| formula | space group | system | theory | remark | result | measured |
|---|---|---|---|---|---|---|
| AgBa$_{10}$F$_{10}$Na$_{9}$Te$_{10}$ | P$\bar{4}$, no. 81 | - | r²SCAN+rVV10 | - | magnetic moment per atom 0.0 μ_B/atom | - |
| Cd$_{2}$Se$_{3}$TeZn$_{2}$ | C2, no. 5 | - | r²SCAN+rVV10 | - | bulk modulus B$_{0}$ 57 GPa | - |
| Ge$_{4}$Ti$_{5}$ | Pnma, no. 62 | (021) face | PBEsol | - | surface formation energy 2.0 J/m^2 | - |
| AlBa$_{2}$NbO$_{6}$ | P6$_{3}$mc, no. 186 | (11$\bar{2}$0) face | r²SCAN | may be polar | surface formation energy 2.1 J/m^2 | - |
| AgGaTe$_{2}$ | Pna2$_{1}$, no. 33 | - | r²SCAN+rVV10 | - | average volume per atom 30 Å³ per atom | AgGaTe2 (I-42d): volume 29.51 Å³/atom (diffraction) |
| Pt$_{4}$SrTh | F$\bar{4}$3m, no. 216 | - | r²SCAN | - | G-modulus 65 GPa; E 171 GPa | - |
| Al$_{9}$Ir$_{3}$Sc$_{2}$ | C2/c, no. 15 | - | r²SCAN, at 300 K with vibrations | - | V(300 K) from r2SCAN with phonon contributions 16.03 Å³ per atom | - |
| TaReO6 | P21 | (001) surface | r²SCAN | - | surface formation energy 0.3 J/m^2 | - |
| Bi$_{20}$Cu$_{12}$KO$_{24}$Se$_{10}$Y$_{2}$ | Pmm2, no. 25 | - | r²SCAN+rVV10 | - | average volume per atom 18 Å³ per atom | - |
| BaCu$_{2}$La$_{2}$O$_{7}$ | I4/mmm, no. 139 | (101) face | r²SCAN | - | surface formation energy 1.2 J/m^2 | - |
| Pr$_{2}$S$_{5}$Th | Pnma, no. 62 | - | r²SCAN+rVV10 | - | average volume per atom 24 Å³ per atom | - |
| Tl2Cd13Te16 | P-4m2 | interstitial Ag | r²SCAN+rVV10 | may include the filling of a band | binding energy for single-Ag insertion -0.10 eV | - |